Simulation summary

Crystal & Space group & System & Method & Calculated VBM–CBM gap [eV] & experimental value \\
\hline
CI$_{2}$Se$_{4}$ & Pna2$_{1}$, orthorhombic & at p = 6 GPa & HSE06+D3 & 1.89 & - \\
GaAl$_{2}$N$_{3}$ (gallium aluminum nitride) & Amm2, orthorhombic & - & hybrid DFT (HSE06) & 3.71 & GaAl2N3 (alloy, P63mc): band gap = 4.87 eV (film, optical transmittance and reflectance) \\